DFT results

1. eta-AuSn<sub>4</sub> in Ccce, No. 68: r2SCAN meta-GGA lattice constant a 6.588 Å, length of lattice vector b 11.91 Å, unit cell dimension c 6.488 Å, density 8.764 g cm⁻³, mean NN distance 2.893 Å [lab value: a = 6.547, b = 11.757, c = 6.496 Å (X-ray diffraction, on the paper's own axes); AuSn4 (η, PtSn4 type, Aea2): density 9.2 g/cm³]
2. CoNi3Si8 in Pmmm: DFT (PBEsol) lattice constant a 3.793 Å, length of lattice vector b 5.341 Å, unit cell dimension c 7.583 Å, density 4.969 g cm⁻³, mean NN distance 2.304 Å